DFT results

ω-tungsten diboride / r²SCAN / shear modulus 239 GPa / Young's modulus 580 GPa
B1 lead(II) selenide, H_i / r2SCAN+rVV10, against HSE06's band edges / defect's deepest level, from the nearer band edge 0.10 eV / defect's donor level, below the conduction-band bottom 0.10 eV / defect's acceptor level, above the valence-band top 0.62 eV / formation energy of interstitial H⁺ at the valence-band top 1.35 eV
SrAl2S4 (Fddd) / HSE / theoretical band gap 4.82 eV
ThMo2Ge2C (P4/mmm), (101)-oriented surface / r2SCAN+rVV10 / surface energy 1.97 J/m2
TiPtZn2 (Cmcm), Va_Zn^0, at the Zn-rich extreme / r²SCAN / formation energy 1.43 eV
Sc5Si3 (P63/mcm) / r²SCAN / formation energy -0.81 eV/atom; vs lab value: formation enthalpy -719.1 kJ/mol (solute-solvent drop calorimetry at 1473 K)
Hf3Rh4Si4 (Immm), (121)-oriented surface / r²SCAN / adsorption energy of whole H2O in r2SCAN -1.11 eV
SnC6P2H18Cl4 (P21/c), (10-1)-oriented surface / r²SCAN / surface energy 0.06 J/m2